TaNb3N4 [R-3m], at 3 GPa
functional: PBE
density of electronic states g(E) within roughly 0.2 eV on either side of the Fermi level: 0.436 states/eV per atom

GaAl3Sb2As2 [R3m]
functional: PET-OMAD-S (machine-learned potential)
Voigt–Reuss–Hill shear modulus: 30.45 GPa
Young's modulus (Voigt–Reuss–Hill average): 77.22 GPa
c11: 99.57 GPa
c12: 33.03 GPa
c13: 31.11 GPa
c33: 110.3 GPa

InAlS3 [R3c], -2% biaxial strain in the (0001) plane
functional: SevenNet-0 (machine-learned potential)
V/N: 19.4 Å3/atom

EuNaInHg [P4/nmm]
functional: PET-OMat-S (machine-learned potential)
V/N: 28.2 Å3/atom

Li2CuBi [Fm-3m], at 16 GPa
functional: PET-MAD-S 1.6 (machine-learned potential)
remark: without LO-TO splitting
maximum zone-center phonon frequency (no LO-TO splitting): 451 cm^-1

RuNi2Ge6 [P-3m1], on the lattice of RuNi2Si6
functional: WC
density of electronic states g(E) within roughly 0.2 eV on either side of the Fermi level: 0.327 states/eV per atom

YNbCoAu [Amm2], at 6 GPa
functional: SCAN
density of electronic states g(E) within roughly 0.2 eV on either side of the Fermi level: 0.432 states/eV per atom
mean Fermi speed: 3.954 10⁵ m/s

Mg4Cd3O7 [R-3m]
functional: PBE
electron effective mass: 0.23 mₑ

InGaTe3 [R32]
functional: PBEsol
density of electronic states g(E) within roughly 0.2 eV on either side of the Fermi level: 0.156 states/eV per atom

H2PbNi2As2O10 [C2/m]
functional: PBE
remark: not the ground state
net magnetic moment μ: 0.12 μ_B/atom

TaWCN [Cm], +4.5% uniaxial strain along [010]
functional: SevenNet-0 (machine-learned potential)
total energy per atom referenced to zero strain: 22.28 meV/atom
uniaxial stress (tension positive): 14.21 GPa

CoFe3 [P4/mmm], -1.5% biaxial strain in the (001) plane
functional: MACE-MPA-0 (machine-learned potential)
V/N: 11.6 Å3/atom

CdTaVO6 [P-1], P-1 order with 67% unlike pairs
functional: PBEsol
density: 6.465 g/cm3
⟨d_NN⟩: 1.838 Å
a-axis lattice constant: 5.174 Å
b: 6.876 Å
lattice parameter c: 7.330 Å

MnGaGe [P4/nmm], -0.5% biaxial strain in the (100) plane
functional: PBE
lattice parameter c: 5.844 Å
density: 7.209 g/cm3
⟨d_NN⟩: 2.521 Å
shortest Ge–neighbor distance in the first coordination shell: 2.511 Å
longest center-to-vertex distance in the Ge coordination polyhedron: 2.791 Å
strain component in the direction normal to (100): 0.543 %
measured: unstrained MnGaGe (Cu2Sb type, P4/nmm): a = 3.963, c = 5.895 Å

Cd2V2O7 [C2/m]
functional: PBE+U
V/N: 14.9 Å3/atom
measured: Cd2V2O7 (P-1): volume 12.79 Å³/atom (296 K, diffraction)

Mg6S2SeTe3 [Cm]
functional: PBEsol
V/N: 28.6 Å3/atom

IrNi3Ge2Si2 [Pm]
functional: PBE
V/N: 13.6 Å3/atom

Fe2CoNi [P4/mmm]
functional: LDA
net magnetic moment μ: 1.76 μ_B/atom

Sn3Ge3N8 [R-3m]
functional: PBE
V/N: 11.9 Å3/atom

Cd2SeTe [R3m], +1.5% biaxial strain in the (0001) plane
functional: Stillinger-Weber (force field)
total energy per atom referenced to zero strain: 3.873 meV/atom
average in-plane normal stress (+ tensile, − compressive): 1.354 GPa

CrSnNbO6 [R3]
functional: PBE+U
formation energy from the elements: -2.21 eV per atom

WPO5 [Pnma], +1% biaxial strain in the (001) plane, other dimensions held
functional: PBEsol
total energy per atom referenced to zero strain: 2.781 meV/atom
average in-plane normal stress (+ tensile, − compressive): 3.562 GPa

Cd4SnSiO8 [F-43m]
functional: PBE+D3(BJ)
V/N: 13.1 Å3/atom

CdSnO3 [C2/m]
functional: LDA
remark: without LO-TO splitting
maximum zone-center phonon frequency (no LO-TO splitting): 705 cm^-1

PbHF [F-43m]
functional: PBEsol
V/N: 16.2 Å3/atom

MnCoNi4Al4 [P4mm], +3% biaxial strain in the (001) plane
functional: LDA
net magnetic moment μ: 0.45 μ_B/atom

Ni [Im-3m], at 4.5 GPa
functional: PBEsol
density: 9.519 g/cm3
⟨d_NN⟩: 2.369 Å
shortest Ni nearest-neighbor distance: 2.369 Å
measured: Ni (cubic, Fm-3m) at ambient pressure: density 8.9 g/cm³ (293 K)

cubic PbZrO3 [Pm-3m], at 8 GPa
functional: PET-OMat-S (machine-learned potential)
V/N: 14.0 Å3/atom
measured: PbZrO3 (Pbam) at ambient pressure: volume 14.25 Å³/atom (300 K, diffraction)

cinnabar-phase CdTe, +3% biaxial strain in the (10-10) plane
functional: WC
calculated E_g: 0.00 eV
measured: unstrained CdTe (F-43m): band gap 1.56 eV (0 K)

Hf2ZrC3 [I4/mmm], on the lattice of Hf2TaC3
functional: PBE
c-axis resistivity scaling figure of merit (ρ_0λ): 32.45 10⁻¹⁶ Ω m²

In4AlAs2Sb3 [R3m]
functional: LDA
formation energy from the elements: -0.14 eV per atom

KScHf2O6 [Pmm2]
functional: PBEsol
formation energy from the elements: -3.22 eV per atom